Calculated properties

formula & symmetry & system & method & remark & result & expt. \\
\hline
Be$_3$Cd$_4$S$_6$Se & R3m & - & hybrid DFT (HSE06) & - & calculated smallest direct gap 1.840 eV & - \\
ordered Ba$_{0.25}$Ca$_{0.75}$Se & Cmmm & - & DFT (PBEsol) & - & calculated smallest direct gap 1.781 eV & - \\
GeSc$_2$Te$_4$ & I$\bar{4}$ & - & DFT (PBEsol) & - & calculated smallest direct gap 0.875 eV & - \\
orthorhombic perovskite TiCdO$_3$ & Pnma & +1.6% [001] uniaxial strain, lateral dimensions fixed & M08-SO & - & calculated smallest direct gap 6.856 eV; median energy of the optical transitions 10.61 eV & unstrained TiCdO3 (Pnma): band gap 2.8 eV (powder, diffuse reflectance) \\
Hf$_2$N$_2$O & C2/m & - & rMGGAC & - & calculated smallest direct gap 2.836 eV & - \\
AlAsO4 & C2221 & on the lattice of GaAsO4 & SCAN0 & - & calculated smallest direct gap 7.495 eV & - \\
La$_2$Sb$_2$O$_4$I$_3$Br & I4mm & - & HSE06+D3 & - & calculated smallest direct gap 2.633 eV & - \\
FePSe & P2$_1$/c & - & rSCAN & - & calculated smallest direct gap 0.771 eV & - \\
C$_{12}$H$_4$I$_4$Se$_2$S$_4$ & P$\bar{1}$ & pressure: 2 GPa & r²SCAN+rVV10 & doubtful: the gap is so narrow that the bands may be crossed or inverted & calculated smallest direct gap 0.038 eV & - \\
Cd$_4$SSe$_2$Te & P$\bar{4}$m2 & - & ωB97X & - & calculated smallest direct gap 5.682 eV & - \\
PbCd$_3$S$_2$Te$_2$ & R3m & in the unit cell of Cd$_3$HgS$_2$Te$_2$ & MS0 & - & calculated smallest direct gap 1.021 eV & - \\
K4Na2SbBi & P-6m2 & -3.6% uniaxial strain along [1-100], other dimensions held & evGW0@r²SCAN & - & calculated smallest direct gap 0.895 eV & - \\
HP1-SiS$_2$ & - & uniaxial strain ∥ [001]: -2.4% & GLLB-SC & - & calculated smallest direct gap 5.617 eV & - \\
AgNa$_5$As$_2$S$_8$ & Pm & uniaxial strain ∥ [010]: -1.5% & DFT (PBEsol) & - & calculated smallest direct gap 1.641 eV & - \\
Ga$_3$In$_4$P$_6$Sb & R3m & - & DFT (r2SCAN) & doubtful: the gap is so narrow that the bands may be crossed or inverted & calculated smallest direct gap 0.023 eV & - \\
Rb3SF & Pm-3m & - & WC & - & calculated smallest direct gap 2.092 eV & - \\
wurtzite ZnSe & P6$_3$mc & uniaxial strain ∥ [11$\bar{2}$0]: -3% & r²SCANh & - & calculated smallest direct gap 2.341 eV & unstrained ZnSe (wurtzite, P63mc): band gap 2.8 eV (300 K, direct) \\
C$_3$H$_9$Br$_2$IS & C2/c & - & hybrid DFT (HSE06) & - & calculated smallest direct gap 3.532 eV & - \\
ordered In$_{0.5}$Al$_{0.5}$As & P3m1 & biaxial ε$_∥$ = -2%, (11$\bar{2}$0) plane & GW (G0W0 from r²SCAN) & - & calculated smallest direct gap 1.683 eV & - \\
N & C2221 & at 0.5 GPa & HSE06+D3 & - & calculated smallest direct gap 9.615 eV; median energy of the optical transitions 13.92 eV & N2 (Pa-3): optical gap 8.5 eV (film, 6 K, VUV absorption) \\
modified spinel Mg$_2$SiO$_4$ & - & pressure: 20 GPa & r²SCANh & - & calculated smallest direct gap 7.174 eV; median energy of the optical transitions 15.45 eV & Mg2SiO4 (forsterite, Pnma) at ambient pressure: band gap 8.7 eV (300 K, normal-incidence specular reflectance) \\
Sc$_2$Mg$_2$O$_5$ & P6$_3$/mmc & - & r²SCANh & - & calculated smallest direct gap 4.879 eV & - \\
C$_6$H$_{16}$Al$_2$Cl$_4$N$_2$ & P$\bar{1}$ & uniaxial strain ∥ [010]: -1% & HISS & - & calculated smallest direct gap 7.959 eV & - \\
CH$_4$N$_2$S & P2$_1$2$_1$2 & - & HSE12s+SOC & - & calculated smallest direct gap 4.812 eV & - \\